With PBE, we obtain for AgBS$_2$ (I$\bar{4}$2d, tetragonal) an average volume per atom of 16 Å^3/atom.
As measured, MnS (F-43m) at ambient pressure has a volume of 21.95 Å³/atom (diffraction). Calculations on MnS (P6$_3$/mmc, hexagonal) (P = 9 GPa) with PET-OMat-S (machine-learned potential) yield an average volume per atom of 13 Å^3/atom.
Calculations on Cs$_2$SiBrI$_5$ (I4mm, tetragonal) with MACE-MPA-0 (machine-learned potential) yield an average volume per atom of 44 Å^3/atom.
Calculations on Fe$_3$PtPdNi (Pmm2, orthorhombic) with PBEsol yield an average volume per atom of 13 Å^3/atom.
Calculations on HfNb$_2$MoN$_4$ (P2/m, monoclinic) ((001) plane strained biaxially by +3%) with MACE-MPA-0 (machine-learned potential) yield an average volume per atom of 11 Å^3/atom.
Calculations on Zr2TiN3 (P-3m1) with PBEsol yield an average volume per atom of 11 Å^3/atom.
With PBEsol, we obtain for ScInAl2O6 (P-3m1) (at 6 GPa) an average volume per atom of 10 Å^3/atom.
Calculations on LaCr2B6 (Immm) with PBEsol yield an average volume per atom of 9 Å^3/atom.
With PBEsol, we obtain for HfZr$_2$NbO$_8$ (R$\bar{3}$m, rhombohedral) an average volume per atom of 11 Å^3/atom.
As measured, Ag (Fm-3m) has a volume of 17.06 Å³/atom (diffraction). With GFN1-xTB (tight binding), we obtain for 3C-Ag an average volume per atom of 19 Å^3/atom.
Measurements on YS (Fm-3m) find a volume of 20.65 Å³/atom (diffraction). Calculations on rock-salt YS (Fm$\bar{3}$m, cubic) with PBEsol yield an average volume per atom of 20 Å^3/atom.
With MACE-MPA-0 (machine-learned potential), we obtain for NaScMn4As4 (C2/m) (+1% biaxial strain in the (010) plane) an average volume per atom of 17 Å^3/atom.
With LDA, we obtain for Ge$_3$Si$_3$N$_8$ (R3, rhombohedral) ((0001) plane strained biaxially by +2.25%) an average volume per atom of 10 Å^3/atom.
In experiments on GaN (P63mc), the volume is 11.52 Å³/atom (diffraction). With PET-OMat-S (machine-learned potential), we obtain for rock-salt GaN (Fm-3m) an average volume per atom of 10 Å^3/atom.
Calculations on zinc-blende SiGe ((110) plane strained biaxially by -1.2%) with GFN1-xTB (tight binding) yield an average volume per atom of 23 Å^3/atom.
In experiments on Hf (P63/mmc), the volume is 22.38 Å³/atom (diffraction). Calculations on hcp Hf with r2SCAN yield an average volume per atom of 22 Å^3/atom.
With PBE, we obtain for ErTb$_2$FeP$_2$ (Pnma, orthorhombic) an average volume per atom of 20 Å^3/atom.
With PBE, we obtain for Ti$_6$GaBSb (P$\bar{6}$, hexagonal) (+1% strain applied along the [0001] axis) an average volume per atom of 16 Å^3/atom.
Experimentally, unstrained WP2 (C2/m) has a volume of 14.60 Å³/atom (diffraction). Calculations on monoclinic WP$_2$ (-1.6% strain applied along the [010] axis) with rev-vdW-DF2 yield an average volume per atom of 15 Å^3/atom.
Calculations on WMoS$_3$Se (P3m1, trigonal) ((0001) plane strained biaxially by +2%) with PET-MAD-S 1.6+D3(BJ) (machine-learned potential) yield an average volume per atom of 19 Å^3/atom.
Calculations on Ca2MnP2 (Cm) with PBE yield an average volume per atom of 22 Å^3/atom.
As measured, Mg2As2O7 (C2/m) has a volume of 11.77 Å³/atom (diffraction). With PBEsol, we obtain for thortveitite-type Mg2As2O7 (C2/m) an average volume per atom of 12 Å^3/atom.
Calculations on BiSc6InN8 (C2/m) with LDA yield an average volume per atom of 12 Å^3/atom.
With r2SCAN, we obtain for InGaAlP$_3$ (Cm, monoclinic) ((100) plane strained biaxially by +0.8%) an average volume per atom of 22 Å^3/atom.